Calculated properties

[DFT (PBE)] ordered SnS0.5Se0.5 [#26], nanosheet, 3 layers: computed direct band gap = 1.028 eV
[PBEsol+D3] β-gallium selenide [#194], nanosheet, 1 layer: computed energy gap = 2.1 eV; vs measured: GaSe (P63/mmc): band gap 3.5 eV (film, doped, 1 layer, 77 K, scanning tunnelling spectroscopy)
[PBE+D3] corundum-type indium oxide, (0001) surface plane, 9.7 Å film: surface formation energy = 1.3 J m⁻²
[DFT (PBE)] HfS2 (hafnium disulfide), nanosheet: a-axis lattice constant = 3.643 angstrom, mean nearest-neighbor separation = 2.552 angstrom, distance between the outermost atomic planes = 2.890 angstrom, S–neighbour distance averaged over the 3 closest atoms = 2.552 angstrom
[DFT (PBEsol)] SnCd2Li4GeS8 [#6]: Sn–neighbour distance averaged over the 4 closest atoms = 2.400 angstrom, Ge–neighbour distance averaged over the 4 closest atoms = 2.230 angstrom
[GFN1-xTB (tight binding)] ordered Al0.75Ga0.25As [#221]: Debye temperature Θ_D from the average sound velocity = 306.1 K
[HSE06@PBE] ordered W0.25Mo0.75S2 [#8]: computed energy gap = 1.4 eV
[PBE0@PBE] wurtzite zinc telluride [#186], (10-10) surface plane, 11.3 Å film: valence band maximum below the vacuum level = 6.1 eV; vs measured: ZnTe (F-43m): ionisation energy 5.79 eV
[PBE+D3(BJ)] TaHfSe4 [#12]: average layer spacing d_avg = 6.094 angstrom
[DFT (PBE)] ordered LiMg0.5Hg0.5 [#123]: computed energy gap = 0.0 eV
[DFT (r2SCAN)] GaInSc2O6 [#146], neutral Sc vacancy (V_Sc) (site 1 of 2), 40-atom cell: avg. 1NN radial relaxation around the defect (+ outward, − inward) = 0.181 angstrom, largest displacement of a host atom = 0.260 angstrom
[DFT (PBE)] FeNi3B2 [Fmm2], (110) surface, 7.3 Å film: mean nearest-neighbor separation = 2.031 angstrom, distance between the top and bottom atomic planes of the slab = 6.383 angstrom, minimum interatomic distance = 1.946 angstrom
[DFT (PBEsol)] AgHF2 [R-3m], (11-20) surface, 3.7 Å film: surface formation energy = 0.2 J m⁻²
[PET-OMat-S (machine-learned potential)] L21 Ni2MnSb, (110) surface plane, 8.4 Å film: surface formation energy = 0.9 J m⁻²
[PET-OMAD-S (machine-learned potential)] TiO2 (titanium dioxide) [#152], (10-11) surface plane, 7.8 Å film: surface formation energy = 0.3 J m⁻²; vs measured: TiO2 (rutile, P42/mnm): mean surface energy 2.2 J/m² (anhydrous surface)
[DFT (PBEsol)] wurtzite cadmium oxide, neutral Cd vacancy (V_Cd), 36-atom cell, Cd-rich: ΔE_f = 4.9 eV
[revPBE] M'-yttrium tantalate [#13], neutral Ta self-interstitial (Ta_i), 24-atom cell: total spin magnetic moment of the cell = 1 μB, highest spin moment of any atom = 0.346 μB
[HSE06@PBE] ordered In0.25Al0.75N [#8], (010) surface plane, 6.4 Å film: computed energy gap = 2.9 eV
[MACE-MPA-0+D3(BJ) (machine-learned potential)] Ga2Al2SiO8 [C2/m]: arithmetic mean of the Voigt and Reuss shear moduli = 89.51 GPa, VRH Young's modulus = 230.6 GPa, ν_H = 0.288, polycrystalline longitudinal sound velocity = 8.314 km s⁻¹, shear sound speed (polycrystalline) = 4.537 km s⁻¹, Debye temperature Θ_D from the average sound velocity = 693.2 K
[HSEsol] In3ScO6 [#146], Ga atom occupying an In lattice site (Ga_In) (site 1 of 3), 1 in 9: computed widest gap in the density of states around E_F = 3.441 eV, computed electronic gap between occupied and empty levels = 3.441 eV
[MACE-MPA-0+D3(BJ) (machine-learned potential)] Ga2TeSe [P3m1], sheet, 1 layer: cleavage energy E_cl = 0.3 J m⁻²
[PET-MAD-S 1.6 (machine-learned potential)] Cs2SiF6 [Fm-3m], (110) surface, 12.5 Å film: surface formation energy = 0.2 J m⁻²
[DFT (PBE)] ordered Sc0.5Al0.5N, (11-20)-cut slab, about 9 Å thick ({110} on the underlying cubic axes), with B for the outermost Al: valence band maximum below the vacuum level = 3.7 eV
[DFT (PBE)] Si2N2O [Cmc21], (010) surface, 8.3 Å film: surface formation energy = 2.0 J m⁻²
[DFT (PBE)] wurtzite GaP [P63mc], (10-10) surface, 13.3 Å film: valence band maximum below the vacuum level = 5.2 eV; vs measured: GaP (F-43m): ionisation energy 6 eV (approximate)
[DFT (PBEsol)] B2 AlIr [#221], Ge atom occupying an Al lattice site (Ge_Al), 3.12% Ge (remark: doubtful): DOS within ~0.4 eV of E_F = 0.292 states/eV per atom
[r2SCAN+rVV10] KPd2O3 [R-3m]: computed widest gap in the density of states around E_F = 0.637 eV, computed electronic gap between occupied and empty levels = 0.637 eV
[r2SCAN+D3(BJ)] CuP2 (copper diphosphide) [#14], neutral Cu self-interstitial (Cu_i), 24-atom cell: computed widest gap in the density of states around E_F = 0.569 eV, computed electronic gap between occupied and empty levels = 0.000 eV; vs measured: undoped CuP2 (P21/c): band gap 1.51 eV (optical absorption edge at room temperature)
[DFT (PBEsol)] AgGaTe2 [I-42d]: E_form = -0.2 eV atom⁻¹; vs measured: formation enthalpy -140.2 kJ/mol, or -0.3633 eV/atom
[DFT (r2SCAN)] Ni4Pd2Fe [#12]: DOS within ~0.2 eV of E_F = 1.024 states/eV per atom, spin polarization near the Fermi level = -73.74 %, highest spin moment of any atom = 3.184 μB
[PBE+D3(BJ)] ordered Mg0.5Zn0.5Cl2 [#10], neutral Zn vacancy (V_Zn), 24-atom cell, from the pure elements: ΔE_f = 5.4 eV
[hybrid DFT (HSE06)] HgCdSTe [#156], (11-20) surface plane, 6.6 Å film: valence band maximum below the vacuum level = 6.1 eV